Simulation summary

Crystal, Space group, System, Method, Bulk modulus [GPa], measured
sphalerite-type cadmium(II) selenide, -, -, r2SCAN, 52, "CdSe (wurtzite, P63mc): bulk modulus = 53 GPa"
Ce1 Sc1 Si1, I4/mmm, -, PBE, 62, -
Au1 P2 Rb5, R-3m, -, r2SCAN+rVV10, 22, -
F23 Li15 Na8, P-1, -, r2SCAN+rVV10, 38, -
Sc2OsB2, P4/mbm, -, r2SCAN, 185, -
Pd5TlAs, P4/mmm, -, r2SCAN, 152, -
RbYS4, P4/nbm, -, r2SCAN+rVV10, 48, -
F6 Hf1 Mg1, R-3, -, r2SCAN, 12, -
Cu1 Mn1 Zn2, Fm-3m, -, r2SCAN, 114, -
LiCrSi2O6, C2/c, -, r2SCAN, 136, -
TaCoB, Pnma, -, PBE, 284, -
Mn1 Ni1 Ta4, I422, ISPIN = 1, r2SCAN, 225, -
LiGa2BrCl6, Cc, -, r2SCAN+rVV10, 8, -
GdPt7, Fm-3m, -, PBE, 201, -
stetindite (cerium(IV) orthosilicate), -, -, r2SCAN, 167, "bulk modulus = 171 GPa (zircon, powder, 300 K, high-pressure synchrotron XRD)"
Gd3 In1 N1, Pm-3m, -, r2SCAN, 86, -